Benchmark for omega-phase Zr

Band gap: calculated: PW91 0.00 eV; RPBE 0.00 eV; PBE+SOC 0.00 eV; rSCAN 0.00 eV; AM05 0.00 eV; PBEsol+SOC 0.00 eV; rev-vdW-DF2 0.00 eV; SCAN+rVV10 0.00 eV; DFT-PBE 0.00 eV; DFT-r2SCAN 0.00 eV; DFT-HSE06 0.00 eV; DFT (LDA) 0.00 eV; DFT-PBEsol 0.00 eV; LDA (VWN) 0.00 eV | experiment: 0 eV (ω, a metal, no gap)
Debye temperature: calculated: DFT-PBE 305.1 K; DFT (LDA) 297.8 K; MEAM (force field) 236.6 K; PW91 306.2 K; PET-MAD-S 1.6 (machine-learned potential) 312.8 K; CHGNet 0.3.0 (machine-learned potential) 147 K; DFT-r2SCAN 320 K; PET-OMat-S (machine-learned potential) 299.4 K; EAM (force field) 242.5 K; DFT-PBEsol 306 K | experiment: 306.1 K (polycrystal, from elastic constants, from ultrasonic speeds at about 7-11 GPa)
Density: calculated: DFT (LDA) 7.004 g/cm³; r²SCAN+D4 6.57 g/cm³; DFT-r2SCAN 6.547 g/cm³; DFT-PBEsol 6.815 g/cm³; DFT-PBE 6.551 g/cm³ | experiment: 6.59 g/cm³ (ω)
Longitudinal speed of sound: calculated: PET-MAD-S 1.6 (machine-learned potential) 4.814 km/s; EAM (force field) 4.585 km/s; PW91 4.922 km/s; MEAM (force field) 4.443 km/s; DFT-PBE 4.868 km/s; CHGNet 0.3.0 (machine-learned potential) 4.093 km/s; DFT (LDA) 4.863 km/s; DFT-r2SCAN 4.99 km/s; DFT-PBEsol 4.883 km/s; PET-OMat-S (machine-learned potential) 4.838 km/s | experiment: 4.996 km/s (polycrystal, ultrasonic interferometry at about 7-11 GPa)
Shear modulus: calculated: DFT-r2SCAN 50 GPa; DFT (LDA) 43.34 GPa; PET-OMat-S (machine-learned potential) 43.01 GPa; DFT-PBE 44.79 GPa; MEAM (force field) 26.32 GPa; EAM (force field) 27.6 GPa; r²SCAN+D4 50 GPa; PET-MAD-S 1.6 (machine-learned potential) 47.28 GPa; DFT-PBEsol 45.57 GPa; PW91 45.12 GPa; CHGNet 0.3.0 (machine-learned potential) 9.98 GPa | experiment: 45.1 GPa (ultrasonic interferometry at 6.9-10.9 GPa)
Young's modulus: calculated: r²SCAN+D4 127 GPa; CHGNet 0.3.0 (machine-learned potential) 28.93 GPa; DFT-PBE 116.2 GPa; DFT-r2SCAN 129 GPa; DFT (LDA) 114.7 GPa; PW91 117.5 GPa; EAM (force field) 75.76 GPa; DFT-PBEsol 119 GPa; PET-OMat-S (machine-learned potential) 112.2 GPa; MEAM (force field) 72.14 GPa; PET-MAD-S 1.6 (machine-learned potential) 120.3 GPa | experiment: 118.3 GPa (ultrasonic velocities)